Calculated properties

r2SCAN+rVV10 gives pyrite-type Bi$_2$Pt an atomic volume of 25 Å^3/atom. Experimentally, Bi2Pt (Pa-3) has a volume of 25.08 Å³/atom (diffraction). r2SCAN+D4 predicts that trigonal Ge$_2$Te$_3$ (#162) has a mass density of 5.89 g/cm³, an E$_{hull}$ (compound itself excluded from the hull) of 20 meV/atom and an electronic density of states at the Fermi level N(E$_F$) of 0.40 per eV per atom. DFT (r2SCAN) gives trigonal ordered Mg$_{0.5}$Zn$_{0.5}$O (#156) an E$_f$ of -2.3 eV/atom. DFT (r2SCAN) gives BiTi2O6 (P-31m) a calculated minimum direct energy gap of 0.77 eV. HSE06, as a correction to r2SCAN+rVV10 predicts that a monoclinic ordered Sc$_{0.25}$Ga$_{0.75}$N(11-1) slab (#8) (remark: from the mean of two faces 2.2 eV apart) has an IP (HSE06, most stable facet) of 5.76 eV and an EA (HSE06) of 2.32 eV. r2SCANh predicts that monoclinic strontium magnesium platinum phosphide (Sr$_7$Mg$_{16}$PtP$_{16}$) (#8) has an E$_f$ of -1.0 eV/atom. r2SCAN, for its lowest face predicts that hexagonal zirconium aluminum carbide (Zr$_4$AlC$_3$) (#194) has a γ$_s$ of 1.91 J/m² and a workfunction ϕ of 3.33 eV. DFT (r2SCAN) predicts that the (105) surface of ThRh2Si2 (I4/mmm) has a WF of 3.7 eV. DFT (r2SCAN) predicts that trigonal strontium aluminum silicide (SrAl$_2$Si$_2$) (#164) has an E$_f$ of -0.4 eV/atom. r2SCAN+rVV10 gives wurtzite HgS an atomic volume of 26 Å^3/atom. Experimentally, HgS (F-43m) has a volume of 25.05 Å³/atom (diffraction). DFT (r2SCAN) gives monoclinic nickel aluminum oxide (Ni$_3$AlO$_6$) (#11) an atomic volume of 10 Å^3/atom. hybrid DFT (HSE06) gives RhSnS (P21/c) a calculated minimum direct energy gap of 0.91 eV. DFT (r2SCAN) gives the point defect H$_\text{i}$ in hexagonal intermetallic ThMg$_{15}$ (#187) an E$_{bind}$ (single H interstitial) of 0.35 eV, a relaxation volume Ω$_{rel}$ of an interstitial hydrogen atom of 3.0 Å³ and a change in total cell magnetisation on addition of one hydrogen atom of 0.00 μB. r2SCAN+rVV10 predicts that monoclinic As$_{24}$Ga$_{31}$RuSb$_8$ (#8) has a magnetic moment per atom of 0.0 μB per atom. DFT (r2SCAN) predicts that orthorhombic iron cobalt germanide (Fe$_2$Co$_5$Ge) (#55) has a mass density of 8.74 g/cm³, an E$_{hull}$ (compound itself excluded from the hull) of 97 meV/atom, a cohesion energy of 4.67 eV/atom and an electronic density of states at the Fermi level N(E$_F$) of 0.57 per eV per atom. r2SCAN+rVV10 gives the (100) surface of Zr2Ga3 (Fdd2) a WF of 3.9 eV. r2SCAN+D4 gives aluminum arsenide (AlAs) a bulk modulus of 78 GPa. Experiment gives AlAs (F-43m) a bulk modulus of 74 GPa (zincblende). hybrid DFT (HSE06) predicts that orthorhombic strontium yttrium copper sulfide (SrYCuS$_3$) (#63) has a calculated bandgap of 2.3 eV. DFT-PBEsol gives Zr3TiN4 (R-3m) a mass density of 7.01 g/cm³, an E$_{hull}$ (compound itself excluded from the hull) of 37 meV/atom and an electronic density of states at the Fermi level N(E$_F$) of 0.34 per eV per atom. RPBE predicts that a hexagonal Mn$_2$SbTe(11-22) slab (#187) has an adsorption energy of atomic nitrogen at the GGA-RPBE level of 0.57 eV. DFT (r2SCAN) gives a tetragonal ordered Cd$_{0.5}$Zn$_{0.5}$SiAs$_2$(100) slab (#82) a γ$_{surf}$ of 0.8 J/m². DFT (r2SCAN) predicts that a monoclinic CdCu$_2$S$_3$SiTe(110) slab (#8) has a γ$_{surf}$ of 0.5 J/m². DFT (r2SCAN) gives an orthorhombic intermetallic Mg$_5$Al$_2$(121) slab (#72) a γ$_{surf}$ of 0.8 J/m². DFT (r2SCAN) gives a fcc Th(100) slab a γ$_{surf}$ of 1.2 J/m². DFT (r2SCAN) predicts that tetragonal yttrium tantalum platinum carbide (Y$_8$Ta$_8$Pt$_{48}$C) (#107) (spin-unpolarized) has a mass density of 18.02 g/cm³, a cohesion energy of 6.62 eV/atom and an electronic density of states at the Fermi level N(E$_F$) of 0.351 per eV per atom. DFT (r2SCAN) gives interstitial He in ScTi2N (Cmmm) an E$_{bind}$ (single He interstitial) of -2.02 eV, a relaxation volume Ω$_{rel}$ of an interstitial helium atom of 4.3 Å³ and a change in total cell magnetisation on addition of one helium atom of 0.00 μB. DFT (r2SCAN) gives Ca5Al6O14 (Cmc21) an E$_f$ of -3.3 eV/atom. PET-MAD, on structures that it relaxed and DFT didn't gives the PbCeV2O8(100) surface (I-4m2, no. 119) (remark: on (100), nearest to O) a dissociation barrier of adsorbed CH$_4$ (MLIP, on MLIP-relaxed structures) of 0.53 eV, an E$_{TS}$ for CH$_4$ dissociation (relaxed and evaluated with an ML potential) of -0.05 eV and an E$_{ads}$(dissociated CH$_4$, adjacent fragments, MLIP//MLIP) of -0.10 eV. DFT (r2SCAN) gives Zr12AgAl3 (P4/mmm) an atomic volume of 21 Å^3/atom. r2SCAN+rVV10 gives a monoclinic I$_4$NaSb(100) slab (#13) a valence band maximum below the vacuum level of 6.4 eV. DFT (r2SCAN) predicts that MgZnSi2P4 (I-4) has a high-frequency dielectric constant ε$_∞$ (r2SCAN) of 8.62. PBE0 predicts that orthorhombic barium strontium iridium oxide (Ba$_8$Sr$_{23}$IrO$_{32}$) (#47) (remark: the magnetic order is undecided) has a largest atomic magnetic moment of 1.48 μB and a saturation magnetization of 0.03 T.